Formula; Space group; System; Method; Remark; Result; experiment
Ca₂CO₄; Pnma; -; MACE-MPA-0 (machine-learned potential); -; enthalpy of formation -2.47 eV/atom; -
rock-salt indium monotelluride; -; -; HSE03; -; theoretical bandgap energy 0.00 eV; InTe (I4/mcm): band gap 0.22 eV (polycrystal, optical absorption)
CdZn4O5; Immm; +1.5% uniaxial strain along [010]; HSE; -; theoretical lowest direct bandgap 1.892 eV; -
cinnabar-type HgSe; P3221; +3.6% shear strain between [11-20] and [1-100]; evGW@r2SCAN; -; theoretical bandgap energy 1.68 eV; unstrained HgSe (F-43m): band gap 0.0 eV (zero-gap material)
lead orthogermanate; I4/mmm; at the lattice parameters of Ca₂GeO₄; HSE; -; "strong optical absorption onset E_onset at 10 μm⁻¹ 3.514 eV; R at 589 nm 18.10 %; optical constant n at 589 nm 2.481; 589 nm extinction coefficient 0.000; optical constant n at 193 nm 2.739; 193 nm extinction coefficient 0.894"; -
GaAl2Sb3; P3m1; -; optPBE-vdW; -; enthalpy of formation -0.19 eV/atom; -
CsKAu₂Cl₈; C2; strained +1.5% in shear between [010] and [001]; r²SCAN; doubtful; CBM effective mass 6.66 mₑ; -
WMoTe₄; Amm2; -; LDA; -; volume 25.0 Å³/atom; -